First-principles data

| compound | symmetry | case | functional | result | experiment |
|---|---|---|---|---|---|
| BaFe2TiO6 | #146 | uniaxial [0001] strain of +2% | r2SCAN | length of lattice vector a 5.319 Å; c-axis lattice parameter 14.58 Å; ρ_calc 5.476 g cm⁻³; avg. NN distance r_NN 2.014 Å; shortest O–X distance (X in the first shell) 1.922 Å; longest O bond length in the first coordination shell 2.199 Å | - |
| Li8PtO6 | #148 | at a pressure of 10 GPa | PBEsol | length of lattice vector a 5.274 Å; c-axis lattice parameter 14.47 Å; ρ_calc 4.952 g cm⁻³; avg. NN distance r_NN 1.857 Å; shortest O–X distance (X in the first shell) 1.808 Å; longest O bond length in the first coordination shell 2.233 Å | Li8PtO6 (R-3) at ambient pressure: a = 5.415, c = 15.014 Å (X-ray diffraction) |
| Ge3Si7 | #160 | - | PBE | length of lattice vector a 3.920 Å; c-axis lattice parameter 47.99 Å; ρ_calc 3.232 g cm⁻³; avg. NN distance r_NN 2.387 Å; shortest Si–X distance (X in the first shell) 2.364 Å; longest Si bond length in the first coordination shell 2.428 Å | - |
| tetragonal silver iodide | - | +3% (001) biaxial strain | PBE+D3(BJ) | length of lattice vector a 4.523 Å; c-axis lattice parameter 5.956 Å; ρ_calc 6.399 g cm⁻³; avg. NN distance r_NN 2.893 Å; shortest I–X distance (X in the first shell) 2.893 Å; longest I bond length in the first coordination shell 2.893 Å | unstrained AgI (B4, P63mc): density 5.709 g/cm³ |
| BaTiTe3 | #194 | - | r2SCAN | length of lattice vector a 7.688 Å; c-axis lattice parameter 6.369 Å; ρ_calc 5.786 g cm⁻³; avg. NN distance r_NN 2.990 Å; shortest Te–X distance (X in the first shell) 2.777 Å; longest Te bond length in the first coordination shell 2.777 Å | - |
| Ag2MnAlF7 | #46 | - | PBE+U | length of lattice vector a 10.51 Å; length of lattice vector b 7.778 Å; c-axis lattice parameter 7.475 Å | - |
| Al2PAs | #156 | - | PBE | length of lattice vector a 3.963 Å; c-axis lattice parameter 6.513 Å; ρ_calc 2.996 g cm⁻³; avg. NN distance r_NN 2.412 Å; shortest Al–X distance (X in the first shell) 2.394 Å; longest Al bond length in the first coordination shell 2.485 Å | - |
| VW2MoS8 | #156 | at a pressure of 1 GPa | PBE+D3(BJ) | length of lattice vector a 3.140 Å; c-axis lattice parameter 23.63 Å; ρ_calc 6.344 g cm⁻³; avg. NN distance r_NN 2.385 Å; shortest S–X distance (X in the first shell) 2.338 Å; longest S bond length in the first coordination shell 2.403 Å | - |
| LiCuZrS3 | Cmcm | - | PBE | length of lattice vector a 3.654 Å; length of lattice vector b 12.35 Å; c-axis lattice parameter 9.775 Å; ρ_calc 3.883 g cm⁻³; avg. NN distance r_NN 2.411 Å; shortest S–X distance (X in the first shell) 2.273 Å | - |
| Hf2Ti3N5 | #166 | +2% (0001) biaxial strain | PBE | length of lattice vector a 3.160 Å; c-axis lattice parameter 37.20 Å; ρ_calc 8.833 g cm⁻³; avg. NN distance r_NN 2.197 Å; shortest Ti–X distance (X in the first shell) 2.170 Å; longest Ti bond length in the first coordination shell 2.199 Å | - |
| wurtzite-derived zinc silicon nitride | - | - | r2SCAN | length of lattice vector a 5.237 Å; length of lattice vector b 6.258 Å; c-axis lattice parameter 5.025 Å; ρ_calc 4.900 g cm⁻³; avg. NN distance r_NN 1.813 Å; shortest Zn–X distance (X in the first shell) 2.032 Å | a = 5.246, b = 6.28, c = 5.022 Å (powder XRD, on the paper's own axes) |
| WMoSSe3 | #8 | - | PBE+D3(BJ) | length of lattice vector a 25.91 Å; length of lattice vector b 3.247 Å; c-axis lattice parameter 5.617 Å; ρ_calc 7.900 g cm⁻³; avg. NN distance r_NN 2.486 Å; ∠(a, c) of the conventional cell 102.5 ° | - |
| SnGeSeTe | #25 | +1.5% (001) biaxial strain | PBEsol | length of lattice vector a 4.215 Å; length of lattice vector b 5.999 Å; c-axis lattice parameter 4.405 Å; ρ_calc 5.932 g cm⁻³; avg. NN distance r_NN 2.837 Å; shortest Te–X distance (X in the first shell) 2.997 Å | - |
| Mg3ZnO4 | C2/m | -1.2% biaxial strain in the (001) plane | PBEsol | length of lattice vector a 9.785 Å; length of lattice vector b 2.955 Å; c-axis lattice parameter 5.209 Å; ρ_calc 4.524 g cm⁻³; avg. NN distance r_NN 2.086 Å; shortest Zn–X distance (X in the first shell) 2.115 Å | - |
| AgCu7O4 | #10 | +1.5% (010) biaxial strain | PBEsol | length of lattice vector a 4.359 Å; length of lattice vector b 5.586 Å; c-axis lattice parameter 6.585 Å; ρ_calc 6.472 g cm⁻³; avg. NN distance r_NN 1.862 Å; shortest Cu–X distance (X in the first shell) 1.828 Å | - |
| Mn2FeO3 | #10 | -1.5% (001) biaxial strain | PBE | length of lattice vector a 5.293 Å; length of lattice vector b 3.059 Å; c-axis lattice parameter 7.692 Å; ρ_calc 5.700 g cm⁻³; avg. NN distance r_NN 2.165 Å; shortest Mn–X distance (X in the first shell) 2.142 Å | - |